rVV10 predicts that Sn2TiS3Se3 (R3) has a volume of 24.4 Å³/atom.
PET-MAD-S 1.6 (machine-learned potential) gives BaAu2PbTe4 (I222) (remark: without LO-TO splitting) a highest zone-center phonon frequency of 176 cm-1.
DFT (r2SCAN) predicts that ZrVMo (P3m1) (in the ZrNbMo lattice) has a mean distance to the nearest neighbour of 2.777 Å and a mean distance from the V site to its 14 nearest neighbours of 3.092 Å.
HSE06+D3 gives HfS2 (R-3m) (at 1.5 GPa) (remark: without LO-TO splitting) a highest zone-center phonon frequency of 345 cm-1. Experiment gives HfS2 (1T, P-3m1) at ambient pressure a highest zone-centre phonon of 340.2 cm⁻¹ (300 K, Raman scattering).
DFT-PBEsol predicts that wurtzite AlP (P6_3mc) (under biaxial strain of +1.6% in the (0001) plane) has an energy relative to the unstrained cell of 5.984 meV/atom and a mean in-plane stress, positive in tension of 2.889 GPa.
OFR2 gives Pt3Ag2Cu (P-3m1) a formation energy of -0.10 eV/atom.
HSE06+D3(BJ) predicts that Cu2PbCl6 (R3) (remark: doubtful) has a theoretical smallest direct gap of 0.882 eV.
SG4 gives MgCd2HgTe4 (P-42m) (at 3 GPa) (remark: without LO-TO splitting) a highest zone-center phonon frequency of 278 cm-1.
BLYP gives wurtzite GaP (P63mc) (remark: doubtful) a mean electronic relative permittivity of 10.82 and a long-wavelength refractive index (mean over directions) of 3.290. Experiment gives GaP (F-43m) a refractive index of 3.3 (at 650 nm). Experiment gives GaP (cubic, F-43m) an electronic permittivity of 9.11.
DFT-PBEsol gives IrRhPt10 (I4/mmm) a volume of 14.8 Å³/atom.
MS2 predicts that MoTiAl2 (P4/mmm) has a formation energy of -0.32 eV/atom.
EAM (force field) gives PtPd2 (Cmcm) (-4.5% uniaxial deformation along [001], cell otherwise fixed) a lowest optical phonon at the zone centre (negative if imaginary) of 105.7 cm⁻¹.
r2SCAN+rVV10 gives PbTa2O6 (P4/mmm) a volume of 13.8 Å³/atom.
DFT-PBEsol gives Na2AlI3 (Immm) (remark: without LO-TO splitting) a highest zone-center phonon frequency of 149 cm-1.
hybrid DFT (HSE06) gives Ti5HfSb2 (P-4m2) a theoretical band gap of 0.00 eV.
HSE06+D3 gives KH2I (P2_1/m) a theoretical band gap of 5.39 eV.